First-principles data

[PET-MAD-S 1.6+D3(BJ) (machine-learned potential)] GeMoN2F4 (Amm2) (remark: without LO-TO splitting): highest zone-center phonon = 1211 cm⁻¹
[HSE06 hybrid DFT] AgBiS2 (silver bismuth sulfide) (P3m1): computed smallest direct gap = 2.177 eV
[WC] TiNbSr2O6 (P4/mmm): density of states within about 0.2 eV of the Fermi level = 0.188 states/eV per atom
[optB86b-vdW] Cu9NiPt2 (P4/mmm) (remark: doubtful): density of states within about 0.4 eV of the Fermi level = 0.465 states/eV per atom
[GGA-PBE] Pt5Mo (Cm): computed band gap = 0.00 eV
[GGA-PBEsol] YInAl2N4 (R3m): volume = 10.9 Å³ per atom
[PBE+D3(BJ)] In5GaSbBi5 (Pmm2), -1% uniaxial strain along [010]: lattice constant a = 4.887 Å, lattice constant b = 4.828 Å, lattice constant c = 14.46 Å, density = 8.812 g/cm³, mean distance to the nearest neighbour = 3.079 Å, shortest distance from Bi to its first shell of neighbours = 3.052 Å
[rev-vdW-DF2] Fe5B2P (I4/mcm), +4.5% biaxial strain in the (001) plane, other dimensions held: density of states within about 0.4 eV of the Fermi level = 0.944 states/eV per atom, spin polarisation near the Fermi level = -44.09 %, largest spin moment on one atom = 2.170 μB; vs experimental value: unstrained Fe5B2P (tetragonal, I4/mcm): ordered moment = 1.73 μB (for Fe, magnetization)
[GGA-PBEsol] SnGaAg6 (Pmm2), +3% equibiaxial strain in (001), other strain components zero: density of states within about 0.2 eV of the Fermi level = 0.283 states/eV per atom, mean in-plane stress, positive in tension = 5.692 GPa
[GGA-PBE] ordered ScAl0.5Ga0.5O3 (Cm), biaxially strained by -2.4% in the (010) plane: computed band gap = 2.92 eV
[DFT-LDA] SnZrBa2O6 (P4/mmm), -1.5% uniaxial strain parallel to [001] (remark: doubtful): hole mass (harmonic mean over directions) = 1.111 m_e
[PBEsol+D3(BJ)] ordered AgAl0.5Ga0.5Se2 (I-4): hole mass (harmonic mean over directions) = 0.232 m_e, shear modulus (Hill average) = 12.47 GPa, Young's modulus (Hill average) = 35.21 GPa, elastic constant C11 = 85.31 GPa, elastic constant C12 = 61.59 GPa